First-principles data

compound	symmetry	system	theory	remark	result	experiment
Ge5 Si3	P3m1, No. 156	gallium-on-silicon substitution (site 1 of 3), 8.33% Ga substitution	DFT-PBEsol	-	lattice constant a 3.945 Å; lattice constant c 12.98 Å; mean distance from the doped site to its 4 nearest neighbours 2.422 Å; change in volume per atom 0.436 %	-
Ti2IrNiSi2	P21/m	-	DFT-PBEsol	doubtful: it includes the strain energy of another functional's geometry	energy of formation -0.95 eV per atom	-
anatase (titanium(IV) oxide)	-	(110)-oriented surface, 6.7 Å thick film	LAK	-	calculated band gap 2.73 eV	bulk TiO2 (anatase, I41/amd): band gap 3.2 eV
Na3BiO4	P2/c	Li substituting for Na (site 3 of 3), 1 in 12	PBE0@PBE	doubtful	calculated widest gap near the Fermi level 3.343 eV	undoped Na3BiO4 (monoclinic, P2/c): band gap 2.61 eV (powder)
indium monoantimonide	P3m1, No. 156	neutral indium vacancy, 36-atom cell, Sb-rich growth conditions	DFT-PBE	-	defect formation energy 2.13 eV	-
Bi1 Ge2 Sb1 Te5 (010)	Cm, No. 8	9.1 Å thick film	DFT-PBE	-	work function 4.40 eV	-
Fe2 Mn1 Ni9	P-3m1, No. 164	-	DFT-PBEsol	-	lattice constant a 4.943 Å; lattice constant c 6.056 Å; density 9.006 g/cm³; mean distance to the nearest neighbour 2.461 Å; shortest distance between two atoms 2.458 Å	-
Cd2 Mg1 Se3	P2_1, No. 4	antimony-on-magnesium substitution, on 1 of 4 sublattice sites	DFT-PBEsol	doubtful: the moment doesn't fit the electron count, so bands are partly filled on this k-mesh	net spin moment of the cell 0.889 μB; largest spin moment on one atom 0.224 μB	-
Al2 Si2 Sr1	P-3m1, No. 164	neutral nitrogen interstitial defect, 45-atom host supercell	DFT-r2SCAN	-	density of states within about 0.4 eV of the Fermi level 0.147 states/eV per atom	-
S2 Ti1 V1	-	(010)-oriented slab, ~12 Å thick, indexed on the ordered crystal's axes	DFT-PBEsol	-	density of states within about 0.2 eV of the Fermi level 0.662 states/eV per atom	-
Al1 Ga1 In1 N3	P3m1, No. 156	mercury-on-indium substitution (site 1 of 2), on 1 of 6 sublattice sites	DFT-PBE	doubtful: it includes the strain energy of another functional's geometry	substitution energy 2.82 eV	-
Al3 Co6 Ni1 Ta1 Ti1	Pmm2, No. 25	-	MACE-MPA-0 (machine-learned potential)	-	highest zone-centre vibration of the computed cell 352.2 cm⁻¹	-
Cu3 Mg2 Zn1	R-3m, No. 166	lithium-on-zinc substitution, on 1 of 4 sublattice sites	PET-OMat-S (machine-learned potential)	-	substitution energy 0.44 eV	-
MgZnO2	P-4m2	neutral Zn vacancy, 32-atom cell, from the pure elements	SevenNet-l3i5 (machine-learned potential)	-	defect formation energy 5.55 eV	-
P1 Ru2 Sb1	Pmn2_1, No. 31	-	MACE-MPA-0 (machine-learned potential)	-	shear modulus (Hill average) 62.60 GPa; Young's modulus (Hill average) 166.1 GPa	-
Ru2 Ta1 Ti1	P4/mmm, No. 123	-	DFT-PBEsol	doubtful	density of states within about 0.4 eV of the Fermi level 0.731 states/eV per atom	-
rock-salt lead monoselenide	Fm-3m, No. 225	-	DFT-PBE	-	volume 30.0 Å³ per atom	volume 28.71 Å³/atom (diffraction)
Ta5NbAs2P4	Cm	-	DFT-PBEsol	-	volume 16.0 Å³ per atom	-
M'-yttrium orthotantalate	P2/c, No. 13	neutral oxygen vacancy (4-fold site), supercell size: 24 atoms, reference: pure elements	MACE-MPA-0+D3(BJ) (machine-learned potential)	-	defect formation energy 6.41 eV	-
Al2 Ga1 In1 O6	R3, No. 146	neutral oxygen vacancy (4-fold site), 40-atom host supercell	DFT-PBE	-	mean outward shift of the defect site's first shell of neighbours -0.044 Å; largest shift of a host atom 0.517 Å	-
Br3 Cl5 Mg2 Zn2	P1, No. 1	-	DFT (LDA)	-	energy of mixing from MgZnCl4 and MgZnBr4 in the C2/m structure 9.138 meV/atom	-
Al2 As2 Ga1 P1 (11-20)	P3m1, No. 156	4.0 Å thick film	r2SCAN+D3(BJ)	-	electron affinity 3.66 eV	-
S3 Te1 W2	Pmn2_1, No. 31	nanosheet, 1 monolayer	PBE+D3(BJ)	doubtful	electron affinity 4.19 eV	-
Bi2 Br1 Cd2 Cl1 O4	Pm, No. 6	-	PBE+D3(BJ)	-	hole mass (harmonic mean over directions) 2.112 m_e; shear modulus (Hill average) 17.70 GPa; Young's modulus (Hill average) 46.89 GPa; highest zone-centre vibration of the computed cell 531.2 cm⁻¹; energy of mixing from CdBiO2Cl and CdBiO2Br in the P21/m structure 1.205 meV/atom; Poisson's ratio (Hill average) 0.325	-